{"formula": "NbPd3Te", "sg": "Pmmm", "xc": "DFT (r2SCAN)", "D_calc [g/cm^3]": 9.17, "E_hull (compound itself excluded from the hull) [meV per atom]": 58, "cohesive energy (E_coh) [eV/atom]": 4.60, "density of states at the Fermi level [per eV per atom]": 0.45}
{"formula": "HgSc2HfS6", "sg": "C2/m", "xc": "HSEsol", "volume [Å3/atom]": 24.5}
{"formula": "lanthanum tantalate", "sg": "C2/c", "case": "start: r²SCAN", "xc": "G0W0 from r2SCAN", "minimum direct gap from r²SCAN-based G₀W₀ [eV]": 6.36, "energy difference between the lowest direct and fundamental quasiparticle gaps (G₀W₀, r²SCAN starting point) [eV]": 0.16}
{"formula": "ZnIn2SnN4", "sg": "I-4", "xc": "r2SCAN+rVV10", "calculated bandgap [eV]": 0.08}
{"formula": "Co2SiP5", "sg": "C2/m", "case": "(010) surface plane, slab: large", "xc": "DFT (r2SCAN)", "DFT-r2SCAN H2O adsorption energy [eV]": -0.63, "DFT-r2SCAN NH3 adsorption energy [eV]": -1.09, "r2SCAN adsorption energy difference (H2O minus NH3) [eV]": 0.46}
{"formula": "Sm2Ir2O7 pyrochlore", "xc": "DFT (r2SCAN)", "remark": "4f moments left out; the magnetic order is undecided", "net magnetization [μB per atom]": 0.18}
{"formula": "CsZr2(AsO4)3", "sg": "R-3c", "xc": "r2SCAN+rVV10", "formation energy from the elements [eV/atom]": -2.32}
{"formula": "Hg2Al4GeSiAs8", "sg": "C2", "xc": "r2SCAN+rVV10", "net magnetization [μB per atom]": 0.00}
{"formula": "Ca4BiI5", "sg": "C2/m", "xc": "DD-RSH-CAM with spin-orbit coupling", "calculated bandgap [eV]": 2.38}
{"formula": "Ba4P2S", "sg": "I-42d", "xc": "r2SCAN+rVV10", "volume [Å3/atom]": 32.4}
{"formula": "La16Ga8AsN23", "sg": "P2", "xc": "hybrid DFT (HSE06)", "calculated SOC-corrected band gap [eV]": 1.99}
{"formula": "NiRh3", "sg": "Pm-3m", "case": "(111) surface plane", "xc": "DFT (r2SCAN)", "γ_surf [J/m²]": 2.07}
{"formula": "germanium(IV) nitride", "sg": "R3c", "xc": "DFT (r2SCAN)", "volume [Å3/atom]": 12.4}
{"formula": "lanthanum stannate", "sg": "Fd-3m", "case": "ion: Cu, by: interstitial, directions: 1", "xc": "a search for hops corrected in HSE06 (with a learned potential, which alone relaxed some or all structures)", "lowest barrier to long-range interstitial Cu migration with the HSE06 hybrid functional [eV]": 1.70}
{"formula": "Fe3Sn", "sg": "Pm-3m", "xc": "DFT (r2SCAN)", "volume [Å3/atom]": 14.0, "expt.": "Fe3Sn (P63/mmc): volume = 13.98 Å³/atom (diffraction)"}
{"formula": "Ho2Hf2O7", "sg": "Fd-3m", "xc": "hybrid DFT (HSE06)", "remark": "4f levels left out", "calculated minimum direct band gap [eV]": 4.55}
{"formula": "cuprous selenide", "sg": "P4_32_12", "xc": "r2SCAN, harmonic", "min ω_opt(Γ) (r2SCAN, < 0 if imaginary) [1/cm]": 44, "r2SCAN maximum zone-center phonon frequency without the nonanalytic correction [1/cm]": 240, "lowest cell-doubling phonon frequency (r2SCAN, negative if imaginary) [1/cm]": 35, "r2SCAN most negative phonon frequency (0 if no imaginary modes) [1/cm]": 0, "phonon cutoff frequency from r2SCAN [1/cm]": 242, "r2SCAN phonon frequency averaged over all modes [1/cm]": 134}
{"formula": "Ba2ScReO6", "sg": "Fm-3m", "xc": "DFT (r2SCAN)", "bulk modulus K [GPa]": 166}
{"formula": "LaAl(CN2)3", "sg": "R3c", "xc": "hybrid DFT (HSE06)", "calculated minimum direct band gap [eV]": 4.79}
{"formula": "Ca2WTeO8", "sg": "P2", "xc": "DD-RSH-CAM with spin-orbit coupling", "calculated bandgap [eV]": 6.02}
{"formula": "Cu24Ge7Sb", "sg": "Imm2", "xc": "DFT (r2SCAN)", "volume [Å3/atom]": 12.6}
{"formula": "Ba4HfO6", "sg": "R-3c", "xc": "an estimate of Ce³⁺'s light (r2SCAN+U ΔSCF and a learned potential's force constants, scaled to measurement)", "estimated E_em (Ce³⁺, 5d→4f) [eV]": 1.92}
{"formula": "Nb6O", "sg": "Fddd", "case": "(111) surface plane", "xc": "DFT (r2SCAN)", "γ_surf [J/m²]": 2.35}
{"formula": "AgZn6Al17O32", "sg": "P-4m2", "xc": "HISS", "calculated HISS band gap [eV]": 4.10}
{"formula": "Mn3Al3Ge", "sg": "P4/nmm", "xc": "DFT (r2SCAN)", "formation energy from the elements [eV/atom]": -0.27}
{"formula": "Co21PdAl17Te2", "sg": "R3m", "xc": "DFT (r2SCAN)", "formation energy from the elements [eV/atom]": -0.42}
{"formula": "In2Se5", "sg": "P212121", "xc": "r2SCAN+D4", "shear modulus [GPa]": 11, "Young's modulus [GPa]": 26}
{"formula": "Na8TiAs4", "sg": "Fd-3m", "xc": "DFT (r2SCAN)", "volume [Å3/atom]": 24.8}
{"formula": "yttrium dialuminide", "sg": "P6/mmm", "xc": "DFT (r2SCAN)", "formation energy from the elements [eV/atom]": -0.54, "expt.": "YAl2 (Fd-3m): formation enthalpy = -160 kJ/mol, or -0.554 eV per atom (give or take 0.026, at 298 K, by high-temperature Calvet calorimetry)"}
{"formula": "HgBeSe2", "sg": "I-42d", "xc": "DD-r2SCANH with spin-orbit coupling", "calculated bandgap [eV]": 1.99}
{"formula": "BaCaCuGaO3S", "sg": "P4/nmm", "xc": "HSE06+D3", "calculated minimum direct band gap [eV]": 2.46, "calculated SOC-corrected band gap [eV]": 2.45, "D_calc [g/cm^3]": 5.78, "E_hull (compound itself excluded from the hull) [meV per atom]": 30}
{"formula": "CsPdCu4AuP2", "sg": "P4/mmm", "xc": "DFT (r2SCAN)", "net magnetization [μB per atom]": 0.00}